Cd3HgTe4 (P-4m2, #115) / PET-OMAD-S (machine-learned potential) / cell volume per atom 34.4 Å3/atom
Hf2NbAu (P4/mmm, #123) / r2SCAN+SOC / density of states within about 0.2 eV of the Fermi energy 0.904 states/eV per atom / mean Fermi velocity ⟨vF⟩ 4.300 10⁵ m/s
ZrIrLiAl (F-43m, #216), on the lattice of ZrIrCuAl / DFT-PBEsol (remark: without LO-TO splitting) / highest-frequency Γ mode without LO–TO splitting 424 cm^-1
CsLiZnF6 (P312, #149), on the lattice of CsLiHgF6 / DFT-r2SCAN / density of states within about 0.2 eV of the Fermi energy 1.197 states/eV per atom
PbGeSi8 (R3m, #160) / DFT-r2SCAN (remark: doubtful; metallic, and in good metals electrons carry most of the heat; the lattice part leaves out scattering by electrons, so may be too high) / lattice thermal conductivity in the c direction at 300 K 5.514 W m⁻¹ K⁻¹
GaAl2N2P (Cm, #8), +1.2% biaxial strain in the (100) plane / PET-OMat-S (machine-learned potential) / cell volume per atom 14.0 Å3/atom
Ca2V2O7 (C2/m, #12) / PET-OMat-S (machine-learned potential) / cell volume per atom 15.4 Å3/atom
Hg3TeS2 (C2, #5) / DFT-HSE06 / calculated smallest direct gap 2.251 eV
Cu2GaAlO4 (P-3m1, #164) / DFT-HSE06 / calculated smallest direct gap 3.928 eV
LiScSe2 (P-3m1) / DFT-PBEsol / lowest zone-center optical phonon frequency (negative if imaginary) 130.2 cm^-1 / mean electronic dielectric constant ε∞ 9.017 / static refractive index n(0) averaged over directions 3.003
Nb4InGeN2 (P-6m2) / MS-B86bl / calculated Eg 0.00 eV
SnGe (F-43m) / GFN1-xTB (tight binding) / cell volume per atom 28.3 Å3/atom
CdTe (Cm) / DFT-r2SCAN / cell volume per atom 35.3 Å3/atom; vs experimental value: CdTe (F-43m): volume 34.01 Å³/atom (diffraction)
Ba6Sr2MgCa3 (Imm2, #44), +1.5% uniaxial strain along [100] / r2SCAN+SOC / cell volume per atom 53.0 Å3/atom
Ca2Ag3 (P-3m1, #164) / DFT-PBEsol (remark: without LO-TO splitting) / highest-frequency Γ mode without LO–TO splitting 190 cm^-1
RbPN2 (Fd-3m, #227) / PET-OMat-S (machine-learned potential) / enthalpy of formation -0.51 eV per atom
Y2S3 (C2/m, #12) / DFT-r2SCAN / cell volume per atom 25.9 Å3/atom; vs experimental value: Y2S3 (P21/m): volume 23.57 Å³/atom (293 K, diffraction)
SiC (P-6m2, #187), +1% uniaxial strain along [11-20], other dimensions held / DFT-HSE06 / calculated smallest direct gap 2.750 eV; vs experimental value: unstrained SiC (3C, F-43m): smallest direct gap 6.0 eV (298 K)
Rb2ZrCl6 (R-3, #148), +1.2% biaxial strain in the (11-20) plane / r2SCAN+D3(BJ) / cell volume per atom 29.0 Å3/atom; vs experimental value: unstrained Rb2ZrCl6 (Fm-3m): volume 29.29 Å³/atom (diffraction)
WV3N4 (Cmm2, #35) / PET-OMat-S (machine-learned potential) / enthalpy of formation -1.05 eV per atom
NbTa2Mo (F-43m) / PET-OMAD-S (machine-learned potential) / lowest zone-center optical phonon frequency (negative if imaginary) 135.1 cm^-1
HgMoO4 (C2/c, #15), +1.2% biaxial strain in the (100) plane / DFT-r2SCAN / unit cell dimension b 6.210 Å / length of lattice vector c 5.200 Å / density ρ 7.131 g/cm3 / ⟨dNN⟩ 1.845 Å / smallest first-neighbour distance of molybdenum 1.720 Å / maximum first-shell Mo–neighbour separation r_max 1.940 Å; vs experimental value: HgMoO4 (C2/c): a = 11.282, b = 6.055, c = 5.154 Å (structure determination, on the paper's own axes)
Ti5W4 (P-3m1), on the lattice of V5W4 / DFT-r2SCAN / density of states within about 0.2 eV of the Fermi energy 1.270 states/eV per atom
zinc-blende GaN (F-43m), -3% uniaxial strain along [111] / MS-B86bl / E(ε) − E(0) 12.62 meV/atom / stress along the uniaxial loading direction (positive for tension) -11.48 GPa
ScCu5 (F-43m, #216) / DFT-HSE06 (remark: without LO-TO splitting) / highest-frequency Γ mode without LO–TO splitting 327 cm^-1
Mg6Hf2ZrIn3 (C2/m) / DFT-PBEsol (remark: without LO-TO splitting) / highest-frequency Γ mode without LO–TO splitting 292 cm^-1
K2Cd2SnTe4 (C2/m) / DFT-r2SCAN (remark: without LO-TO splitting) / highest-frequency Γ mode without LO–TO splitting 164 cm^-1
C15 ZrCr2 / DFT (LDA) / density of states within about 0.2 eV of the Fermi energy 0.673 states/eV per atom
LuAgSn (P63mc) / DFT-HSE06 / density of states within about 0.2 eV of the Fermi energy 0.112 states/eV per atom
InGaAl2P2Sb2 (P2, #3) / DFT (LDA) / enthalpy of formation -0.25 eV per atom
CsRb2BiF6 (R3, #146) / DFT-r2SCAN / lowest zone-center optical phonon frequency (negative if imaginary) 62.26 cm^-1
Ga2Al2AsSb3 (P3m1) / BLYP / cell volume per atom 30.3 Å3/atom